formula	space group	case	method	remark	volume [Å³ per atom]	measured
Cd4Zn3S6Se	#160	at a pressure of 2 GPa	MACE-MPA-0 (machine-learned potential)	-	23	-
Ti2VPd3Ge3	#38	-	r2SCAN meta-GGA	not the ground state; doubtful	15	-
MgHgTe2	#31	-	HSE06 hybrid DFT	-	35	-
BaPAs	#11	-	BEEF-vdW	-	28	-
Bi2TlO4F	C2/m	-	DFT (PBEsol)	-	14	-
Ni2Ga2Ge	#12	-	HSE06 hybrid DFT	-	14	-
LaPtGe2Sn	#107	-	OFR2	-	22	-
Sr4Te3	#166	at a pressure of 2 GPa	r²SCAN+rVV10	-	38	-
CdN6	#5	uniaxial [100] strain of -2.4%	r²SCAN+SOC	-	14	-
SnGe4	#160	-	HSE06 hybrid DFT	-	25	-
In2Al2N3As	#25	-	PET-OMAD-S (machine-learned potential)	-	15	-
V4W	#166	at a pressure of 12 GPa	DFT-LDA	-	13	-
3R-tantalum disulfide	-	uniaxial [0001] strain of -3%	rVV10	-	19	unstrained TaS2 (Fmm2): volume 35.06 Å³/atom (diffraction)
alumina	#160	biaxial ε_∥ = +3%, (0001) plane	WC	-	10	unstrained Al2O3 (R-3c): volume 8.47 Å³/atom (diffraction)
Be4Te3O	#215	-	DFT (PBEsol)	-	17	-
LiSr2AgO4	#123	uniaxial [001] strain of -1.5%	rVV10	-	14	-
Ba3SnTe4	#221	-	r2SCAN meta-GGA	-	42	-
Mg2AlNO2	#36	-	SevenNet-l3i5 (machine-learned potential)	-	12	-
CaLaIn4	#44	uniaxial [100] strain of -3%	DFT (PBEsol)	-	27	-
In3GaSe2S2	#8	at a pressure of 3 GPa	PET-OMAD-S+D3(BJ) (machine-learned potential)	-	21	-
NaIn2GaI4	#10	uniaxial [001] strain of +1.5%	PET-MAD-S 1.6 (machine-learned potential)	-	38	-
Rb2LiBi	#63	biaxial ε_∥ = +2%, (001) plane	PET-OMat-S (machine-learned potential)	-	44	-
TiPtGa	#194	-	r2SCAN meta-GGA	-	15	-
PNO	#9	biaxial ε_∥ = +3%, (001) plane	DFT (PBEsol)	-	13	-
NiRu3Co4	C222	-	DFT (PBEsol)	-	11	-
KScTe2	#166	-	WC	-	32	-
WMo3Se8	#187	uniaxial [11-20] strain of +1.5%	HSE06+D3(BJ)	-	19	-
Sn2Ge3S2Te3	#8	-	DFT (PBEsol)	-	25	-
Cs2IrClBr5	#107	-	HSE06 hybrid DFT	-	36	-
half-Heusler VCoGe	-	-	DFT-LDA	-	13	-
half-Heusler CuMgBi	#216	at a pressure of 3 GPa	PET-OMAD-S (machine-learned potential)	-	20	-
BaRh2Sn	#166	uniaxial [0001] strain of -0.75%	DFT (PBEsol)	-	24	-